Simulation summary

According to DFT-HSE06, Rh2ZnAuBi8 (I4/mmm) has a mean density of states in a window of roughly ±0.4 eV centred on E_F of 0.287 states/eV per atom. According to DFT-HSE06, Ag2MgSiO4 (I-4) has a calculated VBM–CBM gap of 2.4 eV. According to DFT-HSE06, Cd3Zn3Se5Te (P3m1) (-0.8% equibiaxial strain in (0001)) has a V/N of 27 Å3/atom. At the SevenNet-0 (machine-learned potential) level, LaPdIn4Ga2 (P4/mmm) shows a ΔH_f of -0.4 eV per atom. According to DFT-PBEsol, MgHg2Te3 (P-3m1) has a mean density of states in a window of roughly ±0.2 eV centred on E_F of 0.516 states/eV per atom. At the HSEsol level, SnSi2 (P3m1) shows a calculated minimum vertical band gap of 0.192 eV. At the DFT-r2SCAN level, NiVO4 (C2/m) shows a mean density of states in a window of roughly ±0.4 eV centred on E_F of 0.197 states/eV per atom, a DOS spin polarization near E_F of 94.53 % and a highest spin magnetic moment among all atomic sites of 0.922 μB. At the EAM (force field) level, beta1-Cu3Al (Fm-3m) (+1.5% biaxial strain in the (110) plane) shows an energy relative to the unstrained structure of 4.615 meV atom⁻¹ and an average of the two in-plane principal stresses (tension taken as positive) of 3.797 GPa. According to mBJ, H4MnO2Cl2 (C2/m) (+3% uniaxial strain along [001], other dimensions held) (remark: not the ground state) has a highest spin magnetic moment among all atomic sites of 4.542 μB. At the MS1 level, Ru9Al (P-6m2) (-1.5% biaxial strain in the (11-20) plane) shows a calculated VBM–CBM gap of 0.0 eV. At the DFT-HSE06 level, Y3ScO6 (R3) (uniaxially strained by -1.6% along [0001]) shows a m_e* of 0.62 m0. At the DFT-r2SCAN level, Sr2LaFe3O9 (P-3m1) (+0.5% biaxial strain in the (0001) plane) shows a V/N of 12 Å3/atom. According to PBEsol+DMFT, PdAg3Au3In5 (P3m1) has a largest screened d-shell local moment in the paramagnetic phase of 0.009 μB, a highest instantaneous on-site magnetic moment of the d electrons of 0.625 μB and a quasiparticle mass enhancement of 1.003. At the HISS level, CoMn3 (P4/nmm) shows a net magnetic moment μ of 3.2 μB/atom. Experimentally, BeO (P63mc) has an exciton binding energy of 175 meV, or 0.175 eV (wurtzite) and a refractive index of 1.719 (bromellite (wurtzite type), at 589 nm). At the HSE06+BSE level, α-beryllium monoxide shows an E_B of the lowest-lying direct exciton of 0.666 eV, a spectral position of the lowest-energy bright exciton of 8.956 eV and a BSE refractive index at 589 nm of 1.791. According to DD-RSH-CAM, B2CS (I-42d) has a calculated VBM–CBM gap of 2.3 eV. According to DFT-r2SCAN, silver copper selenide (AgCuSe) (P63/mmc) has a ΔH_f of -0.1 eV per atom. According to HLE16, Li9NTe3 (Pm-3m) has a harmonic mean of the directional hole effective masses of 0.763 m0 and a median optical excitation energy of 6.072 eV. According to DFT-HSE06, Ag4C4N4Te3S (Pm) (+4.5% biaxial strain parallel to (001), zero out-of-plane strain) has a calculated VBM–CBM gap of 2.7 eV. According to DFT-PBEsol, MgGa2HfN4 (P2/m) (in the MgSc2HfN4 lattice) has an optical absorption threshold at 10 per micron of 2.759 eV, a reflectivity at 589 nm of 29.35 %, a refractive index n (λ = 589 nm) of 3.361, an imaginary part of the refractive index at 589 nm of 0.104, a refractive index n (λ = 193 nm) of 2.509 and an imaginary part of the refractive index at 193 nm of 1.868. At the PBEsol+DMFT level, TaMnNiRh (I-4m2) shows a largest screened d-shell local moment in the paramagnetic phase of 2.560 μB and a highest instantaneous on-site magnetic moment of the d electrons of 2.986 μB. According to DFT-r2SCAN, Hf4Mo3 (R-3m) (in the Nb4Mo3 lattice) has a second-order elastic constant C33 of 257.1 GPa, a second-order elastic constant C44 of 55.42 GPa, a ν_H of 0.394, an aggregate compressional wave velocity V_P of 4.497 km s⁻¹, a S-wave velocity of the polycrystalline material of 1.880 km s⁻¹ and a θ_D^el of 247.2 K. At the PET-OMat-S (machine-learned potential) level, SrLi2Au2Al2 (R-3m) shows a V/N of 21 Å3/atom. At the PET-OMat-S (machine-learned potential) level, GaAl4N5 (I-4) (+1% uniaxial strain along [110]) shows a V/N of 11 Å3/atom. As measured, C14H14N4O6 (P-1) at ambient pressure has a volume of 9.09 Å³/atom (100 K, diffraction). At the r2SCAN+D3(BJ) level, C14H14N4O6 (P-1) (at 0.5 GPa) shows a V/N of 8 Å3/atom. At the MACE-MPA-0+D3(BJ) (machine-learned potential) level, GePTe3 (R-3) shows a lowest optical-branch frequency at the BZ center (negative for an imaginary mode) of 53.62 cm⁻¹. At the DFT-HSE06 level, cubic trihafnium tetranitride (I-43d) (uniaxially strained by -1.2% along [111]) shows a m_e* of 0.37 m0. At the GFN1-xTB (tight binding) level, Pb3MgSe4 (R-3m) (uniaxially strained by +0.75% along [1-100]) shows an energy relative to the unstrained structure of 0.254 meV atom⁻¹ and an applied uniaxial stress (σ > 0 for tension) of 0.434 GPa. According to rev-vdW-DF2, Ga2B4N5P (P3m1) has a ΔH_f of -0.5 eV per atom. At the AM05 level, Ba2Pd4AuSb3 (P-4m2) shows a mean density of states in a window of roughly ±0.2 eV centred on E_F of 0.485 states/eV per atom. At the SevenNet-0+D3(BJ) (machine-learned potential) level, GaSCl (Amm2) (remark: doubtful: it relaxed to a cell whose proportions differ from the given one's by over 8%) shows a ΔH_f of -0.9 eV per atom. According to rSCAN, TlRbSn2O3 (R-3m) (in the CsRbSn2O3 lattice) has a calculated minimum vertical band gap of 1.888 eV.